Calculated properties

Crystal & Space group & System & Theory & Remark & Result & observed \\
\hline
MgZn2O3 & Cm & +3.6% biaxial strain in the (100) plane & LDA & - & electron effective mass 0.22 electron masses & - \\
nickel aluminate & Fd-3m & -0.75% uniaxial strain along [110] & PET-OMat-S (machine-learned potential) & - & volume 9.7 Å³ per atom & - \\
calcium manganite & Pm-3m & - & LDA & not the ground state & formation energy -2.58 eV per atom & CaMnO3 (Pnma): formation enthalpy -1238 kJ/mol (powder) \\
SrSc2TiO6 & R32 & - & LAK & - & electron effective mass 1.21 electron masses & - \\
thallium monoselenide & P63/mmc & started as wurtzite & r²SCAN & - & volume 33.4 Å³ per atom & TlSe (I4/mcm): volume 28.02 Å³/atom (diffraction) \\
GaAl3P2As2 & Pm & -1% biaxial strain in the (001) plane & HSE & - & calculated smallest direct gap 2.048 eV & - \\
Ti2CS2 & I4/mmm & - & r2SCAN+D3(BJ) & - & lattice constant a 4.048 Å; density 3.270 g/cm³; mean distance to the nearest neighbour 2.229 Å & - \\
TaVO5 & Pm & at 1.5 GPa & r²SCAN & - & lattice constant a 3.769 Å; lattice constant b 3.614 Å; lattice constant c 6.379 Å; density 6.081 g/cm³; mean distance to the nearest neighbour 1.809 Å; change in volume -1.719 % & - \\
chalcopyrite zinc germanium arsenide & - & +1.5% biaxial strain in the (001) plane & SevenNet-l3i5 (machine-learned potential) & - & energy relative to the unstrained cell 2.388 meV/atom; mean in-plane stress, positive in tension 1.070 GPa & - \\
B20 nickel monosilicide & - & -1.2% uniaxial strain along [001] & GGA-PBEsol & - & density of states within about 0.2 eV of the Fermi level 0.324 states/eV per atom; energy relative to the unstrained cell 0.676 meV/atom; uniaxial stress, positive in tension -1.250 GPa & - \\
AgCuRu2 & Pmmm & - & GGA-PBEsol & - & lowest optical phonon at the zone centre (negative if imaginary) 95.63 cm⁻¹ & - \\
titanium dioxide & P42/nmc & on the lattice of HfO2 & GGA-PBE & - & calculated band gap 1.76 eV & TiO2 (TiO2(B)): band gap 3.0 eV (n-type) \\
SnO & - & sheet & MS2 & - & electron affinity 2.56 eV & - \\
TiVS4 & - & sheet & GGA-PBE & - & density of states within about 0.2 eV of the Fermi level 0.551 states/eV per atom; spin polarisation near the Fermi level 16.56 % & - \\
SrAu5 & P6/mmm & - & MACE-MPA-0 (machine-learned potential) & - & formation energy -0.45 eV per atom & - \\
CdFeTe3O8 & C2 & - & r²SCAN & - & largest spin moment on one atom 3.650 μB & - \\
SnSi3O8 & Cmmm & - & GGA-PBEsol & - & volume 8.9 Å³ per atom & - \\
Hf5Co4Ni & P4/mmm & +1% biaxial strain in the (001) plane & GGA-PBE & - & magnetic moment 0.33 μB per atom & - \\
Ga2TeSe & - & sheet, +1.5% uniaxial strain along a shortest lattice vector & r²SCAN & doubtful & electron affinity 4.13 eV & - \\
Y2AlSi2 & Immm & +0.75% biaxial strain in the (001) plane & GGA-PBEsol & - & calculated band gap 0.00 eV & - \\
Mg3GeO4 & Cm & at 3 GPa & HSE06@PBE & - & calculated smallest direct gap 3.826 eV & - \\
BaSrCr2O6 & Fm-3m & - & r²SCAN & - & calculated band gap 0.00 eV & - \\
NiAuSn6Bi2 & C2 & -2.25% biaxial strain in the (010) plane & GGA-PBE & - & calculated band gap 0.00 eV & - \\
cubic lithium sulfide & - & -2% biaxial strain in the (001) plane & GW (G₀W₀@PBE) & - & calculated band gap 4.89 eV & - \\